Calculated properties

| Compound | Symmetry | Functional | Volume [Å³/atom] | measured |
|---|---|---|---|---|
| silicon dioxide | Cc | DFT (LDA) | 14.6 | volume 14.65 Å³/atom (diffraction) |
| Cs6Au4BrCl | I4/mmm | PET-MAD-S 1.6 (machine-learned potential) | 38.4 | - |
| Zn2AgNi2Ca | P-3m1 | vdW-DF2 | 18.4 | - |
| AgZn2 | P-3m1 | AM05 | 14.7 | - |
| gallium oxide chloride | P21/m | PET-OMat-S+D3(BJ) (machine-learned potential) | 19.0 | - |
| LiNbO3-type zinc metagermanate | - | rev-vdW-DF2 | 9.8 | - |
| AuRhHf4 | P4/mmm | MS0 | 19.0 | - |
| Al4CdP4S | R3m | DFT-PBEsol | 21.1 | - |